Benchmark for octahydridosilsesquioxane (Si2O3H2)

Volume
- calculated, PET-MAD-S 1.6+D3(BJ) (machine-learned potential): 12.32 Å³/atom
- calculated, rev-vdW-DF2: 12.44 Å³/atom
- calculated, r²SCAN+D3(BJ): 11.95 Å³/atom
- calculated, DFT-LDA: 11.39 Å³/atom
- calculated, HSE06+D3: 12.85 Å³/atom
- lab: 12.80 Å³/atom (29 K, diffraction)
- lab: 12.79 Å³/atom (100 K, diffraction)
- lab: 13.20 Å³/atom (diffraction)